RbKS in Pnma, (110) surface, 10.6 Å film by PET-MAD-S 1.6 (machine-learned potential) => γ_surf 0.35 J/m^2
Ti5CN4 in #139 by PET-MAD-S 1.6 (machine-learned potential) => K_0 249 GPa
Ni3PtCo2Fe2 in #25, point defect V_{Co} (q = 0) (next to 2 Co, 4 Fe, 4 Ni and 2 Pt), supercell of 32 atoms by r²SCAN+rVV10 => D(E) averaged from about 0.4 eV below to about 0.4 eV above E_F 0.627 states/eV per atom, spin polarization ratio near the Fermi energy -58.21 %, net spin magnetic moment per cell 47.48 μB, maximum spin magnetic moment on a single atom 3.286 μB
GaZn2AuBa in #107, point defect Ca_{Ba}, sublattice concentration 1/5 by MACE-MPA-0 (machine-learned potential) => ΔE_sub 0.11 eV
Al2In3As5 in #12 by PET-MAD-S 1.6 (machine-learned potential) => V/N 21.0 Å3/atom
La5SnTe4 in I4/m, (100) surface, 10.2 Å film by PBEsol (remark: doubtful) => D(E) averaged from about 0.2 eV below to about 0.2 eV above E_F 0.540 states/eV per atom
ZrPbK2Te4 in #10, point defect V_{Pb} (q = 0), 32-atom cell, chemical potentials of the pure elements by PET-MAD-S 1.6 (machine-learned potential) => ΔE_f 2.22 eV
TiVO4 in Pmma, (100) surface, 7.6 Å film by HISS (remark: doubtful: this k-mesh is coarse for a metal) => E_vac − E_F 6.13 eV
Ag3CsSe2 in #12, (100) surface, 22.8-Å-thick slab by HSE06 => calculated energy gap 0.86 eV
HgCd4S3Se2 in #44, (100) surface, 8.4-Å-thick slab by TM => VBM depth below vacuum 5.81 eV
Al2InB2As5 in #8, (010) surface, 5.6-Å-thick slab by HISS => VBM depth below vacuum 5.73 eV
Sb2Se3 in #12 by HSE06+D3 => V/N 27.1 Å3/atom [experiment: Sb2Se3 (Pnma): volume = 27.09 Å³/atom (diffraction)]
BaCF in #12 by r²SCAN+rVV10 (remark: doubtful: the cell isn't fully relaxed) => enthalpy of formation -2.17 eV atom⁻¹
B1 ZnO, vanadium substitutional on Zn, 3.7% V doping by PBEsol (remark: doubtful: the moment doesn't fit the electron count, so bands are partly filled on this k-mesh) => net spin magnetic moment per cell 2.333 μB, maximum spin magnetic moment on a single atom 1.895 μB
VCsCl6 in #12, (010) surface, 13.8-Å-thick slab by r2SCAN => γ_surf 0.06 J/m^2
rutile SnO2 in P42/mnm, Mo substituting for Sn, 1 in 8 by LDA+U (remark: doubtful: the moment doesn't fit the electron count, so bands are partly filled on this k-mesh) => net spin magnetic moment per cell 1.43 μB, maximum spin magnetic moment on a single atom 1.099 μB
palmierite-type Nb2Ba3O8 in #166, point defect S_{O} (5-fold site), 12.5% S doping by HSE06 => calculated widest gap in the density of states around E_F 5.052 eV, calculated energy gap between occupied and unoccupied states 5.052 eV
Sr3Pd2Sn3 in C2/m, (010) surface, 9.3 Å film by PBEsol => mean nearest-neighbour distance 2.869 angstrom, vertical distance between the film's topmost and bottommost nuclei 7.524 angstrom, shortest interatomic distance 2.622 angstrom
Cd8S6TeSe in Pm by HSE06 => strong-absorption edge at α = 10 × 10⁴ cm⁻¹ 3.422 eV, 589 nm reflectivity 17.64 %, index of refraction n for 589 nm light 2.444, extinction coefficient at 589 nm 0.092, index of refraction n for 193 nm light 2.605, extinction coefficient at 193 nm 1.520
VTe3 in #11, two-dimensional crystal, number of layers: 2 by rev-vdW-DF2 => net magnetic moment μ 0.13 μB/atom
NiB4 in #166, (11-20) surface, 7.2-Å-thick slab by HSE06 => E_vac − E_F 5.19 eV
Zn2Rh4TiMg in #123, point defect Ga_{Zn} (site 1 of 2), sublattice concentration 1/8 by r²SCAN+SOC => D(E) averaged from about 0.4 eV below to about 0.4 eV above E_F 0.351 states/eV per atom
SnGe3Se3Te in #160, (11-20) surface, 4.0-Å-thick slab by HISS+SOC => calculated energy gap 1.60 eV
CaSiN2 in #33, point defect Ge_{N} (site 2 of 2), sublattice concentration 1/16 by PBEsol => calculated widest gap in the density of states around E_F 1.380 eV, calculated energy gap between occupied and unoccupied states 0.381 eV [experiment: undoped CaSiN2 (orthorhombic, Pbca): optical gap = 4.16 eV (approximate value, diffuse reflection spectrum)]